Calculated properties

LDA predicts that hexagonal MoSeTe (P-6m2) (+1% equibiaxial strain in (0001)) has a conduction-band effective mass of 0.70 mₑ.
MS2 predicts that trigonal ordered Na0.5Li0.5S (P3m1) (75% unlike-species pairs, P3m1 ordering) (remark: doubtful: it includes the strain energy of another functional's geometry) has an energy per atom referenced to the P3m1-ordered phase with 50% unlike pairs of -15.90 meV per atom.
PBE gives tetragonal Al4AuCu (I422) a density of electronic states g(E) within roughly 0.2 eV on either side of the Fermi level of 0.339 states/eV per atom.
vdW-DF2 gives cubic BaO3Sn ([111] axis strained uniaxially by +0.5%) a computed band-gap energy of 0.00 eV. Measurements on unstrained BaO3Sn (cubic perovskite, Pm-3m) find a band gap of 2.99 eV (single crystal, 300 K, optical absorption).
optB88-vdW predicts that trigonal Ga2H2Pb (P-3m1) has a density of electronic states g(E) within roughly 0.2 eV on either side of the Fermi level of 0.168 states/eV per atom.
PBE predicts that Pb2TiSnO6 (Fm-3m) (-1% uniaxial strain along [110]) has a computed min. direct gap of 2.538 eV.
HSE06@PBE gives orthorhombic Al2HfO6Sr (Imm2) a computed band-gap energy of 5.94 eV.
rev-vdW-DF2 gives rhombohedral BrMn2P (R3m) (remark: doubtful) a density of electronic states g(E) within roughly 0.2 eV on either side of the Fermi level of 0.541 states/eV per atom and a spin polarization near E_F of -23.19 %.
MACE-MPA-0 (machine-learned potential) gives Ca2TiSnO6 (Pmm2) an E_f of -2.75 eV/atom.
PBEsol gives monoclinic ordered SnS1.25Se0.75 (Cm) ([100] axis strained uniaxially by +0.8%) a conduction-band effective mass of 0.36 mₑ.
PBEsol gives rhombohedral CaCdLi4Si2 (R-3m) a lowest q = 0 optical phonon frequency ν_opt (minus sign if imaginary) of 29.16 cm-1.
r²SCAN predicts that trigonal C2Li2Pt (P-3m1) ([11-20] axis strained uniaxially by -0.5%) (remark: doubtful: the gap is so narrow that the bands may be crossed or inverted) has a computed band-gap energy of 0.04 eV.
LDA predicts that monoclinic ordered Si0.5Ge0.125Sn0.375 (Cm) has a cell volume per atom of 24.4 Å³ per atom.
MACE-MPA-0 (machine-learned potential) gives hexagonal BC2Ni6 (P-62m) a cell volume per atom of 8.6 Å³ per atom.
PBEsol predicts that trigonal MnNPSn (P3m1) ([1-100] axis strained uniaxially by +0.5%) has a cell volume per atom of 16.1 Å³ per atom.
PBEsol predicts that trigonal ordered Ge0.25Si0.75C (P3m1) ([0001] axis strained uniaxially by -0.75%) has a cell volume per atom of 10.6 Å³ per atom.
PET-MAD-S 1.6 (machine-learned potential) gives rhombohedral CGeNbTi (R3m) a cell volume per atom of 13.9 Å³ per atom.
HSE06@PBE gives trigonal ordered InSe0.75S0.25 (P3m1) a computed min. direct gap of 0.988 eV.
PBEsol predicts that cubic Al2LiPd (Fm-3m) has an E_f of -0.65 eV/atom.
GFN1-xTB (tight binding) predicts that monoclinic ordered Ge0.25Si0.75 (P2/m) ([100] axis strained uniaxially by +0.5%) has a cell volume per atom of 22.6 Å³ per atom.
r²SCAN predicts that orthorhombic B2CV3 (Amm2) has a cell volume per atom of 9.8 Å³ per atom.
RPBE gives trigonal Lu2ScZn9 (P-3m1) a cell volume per atom of 18.2 Å³ per atom.
LDA gives cubic Al2S4Zn (Fd-3m) a lowest q = 0 optical phonon frequency ν_opt (minus sign if imaginary) of 116.0 cm-1.
PBE+U gives RbKFeO2 (P212121) an E_f of -1.47 eV/atom.